DFT results

## Y2Ni2Sn [Immm, orthorhombic]
MACE-MPA-0 (machine-learned potential) results
enthalpy of formation: -0.60 eV/atom

## Cd3Hg3S4Se2 [P3m1, trigonal]
r2SCAN results
D_calc: 6.314 g/cm3
mean nearest-neighbour distance: 2.584 Å
a: 4.237 Å
lattice constant c: 20.72 Å
average distance from the Hg site to its 4 nearest neighbors: 2.618 Å

## MgZnSe2 [Pmn21, orthorhombic]
PBEsol results
K_0: 28 GPa

## RbLi2InBr5Cl [P1, triclinic], under 1 GPa
r²SCAN+rVV10 results
theoretical minimum vertical band gap: 3.595 eV

## chalcopyrite copper indium sulfide
SOGGA results
remark: doubtful: the gap is so narrow that the bands may be crossed or inverted
theoretical minimum vertical band gap: 0.053 eV
observed: band gap 1.5 eV (optical absorption and thermoreflectance)

## RbAg2H3 [Immm, orthorhombic]
PBEsol results
harmonic mean of the directional hole effective masses: 0.324 m_e

## SrAg5 [F-43m, cubic]
PBEsol+D3 results
enthalpy of formation: -0.17 eV/atom

## Cu4SSeTe2 [P3m1, trigonal], (10-10) biaxial strain, ε_∥ = +3%, ε_⊥ = 0
MACE-MPA-0 (machine-learned potential) results
strain energy per atom: 14.40 meV atom⁻¹
avg. in-plane stress (+ = tension): 3.204 GPa

## Sn3Ge2S10 [P-3m1, trigonal]
r²SCAN+rVV10 results
theoretical bandgap energy: 0.92 eV

## Al3RhGa2 [Immm]
MACE-MPA-0 (machine-learned potential) results
polycrystalline shear modulus in the Voigt-Reuss-Hill approximation: 33.20 GPa
Hill-averaged Young's modulus: 88.49 GPa
ν_H: 0.333
polycrystalline longitudinal elastic wave velocity v_l: 4.903 km s⁻¹
v_t (polycrystal): 2.456 km s⁻¹
Θ_D (elastic): 323.8 K

## VIrGa [I4mm, tetragonal]
HSE06 results
enthalpy of formation: -0.52 eV/atom

## AlBN2 [Cm, monoclinic]
mTASK results
theoretical bandgap energy: 4.69 eV